ordered Cs0.5Li0.5Ge (110) (Fd-3m) was studied in r²SCAN, where its specific surface energy equals 0.35 J m⁻².
Within r²SCAN, BaY3Si2 (Pbcm) is found to have a calculated band gap of 0.00 eV.
cubic spinel NiRh2O4 was studied in HSE, where its net spin moment equals 0.00 μB/atom.
Within r²SCAN, Zr2VSi (P4/nmm) (remark: the magnetic order is undecided) is found to have a max. atomic moment of 0.34 μB, a volume magnetization μ_0M of 0.00 T, a magnitude of the spin polarization at the Fermi level of 0.00 % and an energy of the lowest non-ferromagnetic order relative to the ferromagnetic state of 0.0 meV per magnetic atom.
B2O2S (P21) was studied in r2SCAN+rVV10, where its mass density equals 1.96 g cm⁻³, its E_hull (compound itself excluded from the hull) equals 26 meV/atom and its cohesive energy (E_coh) equals 6.13 eV atom⁻¹.
RbBaNiIrO6 (R-3m) (double counting: following, kelvin: 600) was studied in r2SCAN+DMFT at 600 K, paramagnetic, where its PM-state E_gap (DMFT) equals 0.0 eV, its DMFT long-time local moment along one axis in the paramagnetic state, maximum over sites equals 1.80 μB and its largest instantaneous local magnetic moment along one axis from DMFT equals 1.86 μB.
Au4TaF5 (P21/m) (no spin) was studied in r²SCAN, where its calculated band gap equals 0.00 eV.
Within r²SCAN, V8Cr4CoNi3 (Cmmm) is found to have a bulk modulus K of 188 GPa.
Within r2SCAN+U, CoTiO4 (I41md) is found to have an energy gain of the most stable altermagnetic configuration over the lowest non-altermagnetic one of -10.1 meV per magnetic atom.
Within r2SCAN+rVV10, Zr2PON (Pmma) is found to have a net spin moment of 0.00 μB/atom.
Experimentally, CaCr2O4 (Pnma) has a bulk modulus of 183 GPa (295 K, synchrotron X-ray diffraction to 16.2 GPa). CaCr2O4 (Pmmn) was studied in r2SCAN+U, where its bulk modulus K equals 142 GPa.
Within r2SCAN+rVV10, ScTi3Se6S2 (P-3m1) is found to have a mass density of 4.62 g cm⁻³, an E_hull (compound itself excluded from the hull) of 69 meV/atom, a cohesive energy (E_coh) of 4.83 eV atom⁻¹ and a D(E_F) of 0.23 per eV per atom.
Within r²SCAN, Ba3La2Sb4 (P21/c) is found to have an average volume per atom of 38.3 A^3/atom.
In the lab, Fe2O3 (Pna21) shows an ordered moment of 3.9 μB (nanostructure, for Fe, neutron powder diffraction at 200 K) and a saturation moment per atom of 0.09378 μB (nanostructure, 5 K, SQUID magnetometry). Within r2SCAN+U, epsilon-Fe2O3 is found to have a max. atomic moment of 3.90 μB, a volume magnetization μ_0M of 0.00 T and an energy of the lowest non-ferromagnetic order relative to the ferromagnetic state of -234 meV per magnetic atom.
KBaNbMoO6 (P-43m) was studied in r²SCAN, where its shear elastic modulus equals 113 GPa and its elastic modulus equals 281 GPa.
TaWCo4B2 (P21/m) was studied in r²SCAN, where its shear elastic modulus equals 147 GPa and its elastic modulus equals 375 GPa.